With r2SCAN, we obtain for trigonal CsCrH3 [No. 152] a formation enthalpy of -0.04 eV per atom.

With r²SCAN+rVV10, we obtain for tetragonal lanthanum oxyselenide [No. 139] a V/N of 20.4 Å^3/atom. In experiments on La2O2Se (P-3m1), the volume is 20.44 Å³/atom (diffraction).

Calculations on Li3Tl5Ag2O10 [C2/m] with r2SCAN yield a formation enthalpy of -0.92 eV per atom.

Calculations on orthorhombic Ce2RhPt4Si3 [No. 72] with r2SCAN yield a magnetic moment per atom of 0.00 Bohr magnetons per atom.

Calculations on rhombohedral Na3Ti4F18 [No. 148] with r2SCAN yield a theoretical direct band gap of 0.51 eV.

With HSE06, we obtain for monoclinic BiHC2O6 [No. 5] a theoretical energy gap of 5.34 eV.

Calculations on monoclinic LiLa(CN2)2 [No. 11] with r2SCAN yield an ε(0) of 10.4.

Calculations on Ti2WAl [P4/mmm] with r2SCAN yield a formation enthalpy of -0.29 eV per atom.

Calculations on TlAuI2 [C2/m] with HSE06 yield a magnetic moment per atom of 0.00 Bohr magnetons per atom.

With r²SCAN+U+rVV10, we obtain for CoP2I6 [C2/c] a formation enthalpy of -0.07 eV per atom.

Calculations on rhombohedral Li2CrReO6 [No. 146] with r²SCAN+U yield a ρ_calc of 6.02 g/cm3 and an energy above the convex hull of competing phases of 77 meV per atom.

With r²SCAN+U, we obtain for Ca2Ni3F12 [R3] a V/N of 12.8 Å^3/atom.

Calculations on tetragonal ThCo2Si2 [No. 139] with r2SCAN yield a largest atom-resolved magnetic moment of 0.84 μ_B, a net magnetization of 0.22 T, an abs((N_↑ − N_↓)/(N_↑ + N_↓)) at E_F of 10 % and a lowest energy among non-FM spin configurations, referenced to FM of 10 meV per magnetic atom.

Calculations on hexagonal Ti2Fe3Si [No. 194] (double counting: fixed, kelvin: 600) with PBEsol+DMFT at 600 K with a fixed double counting, paramagnetic yield a paramagnetic DMFT band gap of 0.0 eV, an effective mass enhancement from dynamical mean-field theory of 2.2, a DMFT Sommerfeld coefficient per mole of formula units of 80.1 mJ/(mol K²), a largest dynamically screened local magnetic moment along a single axis in the paramagnetic phase (DMFT) of 0.9 μ_B and a maximum instantaneous local moment along a single axis (DMFT) of 1.94 μ_B.

Calculations on tetragonal vanadium(III) oxyfluoride [No. 92] with r²SCAN+rVV10 yield a ρ_calc of 4.40 g/cm3, an energy above the convex hull of competing phases of 30 meV per atom and a cohesive energy of 5.87 eV per atom. Experiment gives VOF (rutile, P42/mnm) a density of 4.46 g/cm³ (directly observed density).

Calculations on TiOBr [Pmmn] with r²SCAN+U+rVV10 yield a V/N of 18.9 Å^3/atom. When it is measured, the volume is 18.77 Å³/atom (diffraction).

Calculations on orthorhombic AgAuS [No. 63] with HSE06+D3 yield a theoretical direct band gap of 1.63 eV, a ρ_calc of 9.46 g/cm3 and an energy above the convex hull of competing phases of 11 meV per atom. Experimentally, AgAuS (petrovskaite) has a density of 9.44 g/cm³ (X-ray density).

With HSE06, we obtain for LuBiCd2O6 [R-3] a theoretical energy gap of 2.60 eV.

With r²SCAN+U, we obtain for monoclinic CsMnCl4 [No. 14] a theoretical direct band gap of 1.24 eV.

With r²SCAN+rVV10, we obtain for monoclinic TlAlCr2O8 [No. 12] a bulk modulus K of 40 GPa.

Calculations on monoclinic SnP2Se6 [No. 5] with r²SCAN+rVV10 yield a formation enthalpy of -0.23 eV per atom.

With r2SCAN, we obtain for tetragonal TaSiAs [No. 129] a bulk modulus K of 169 GPa.

With HSE06, we obtain for Lu3SeSF5 [R3m] a theoretical energy gap of 3.45 eV.

Calculations on trigonal ArAs2 [No. 164] with r²SCAN+rVV10 yield a formation enthalpy of -0.01 eV per atom.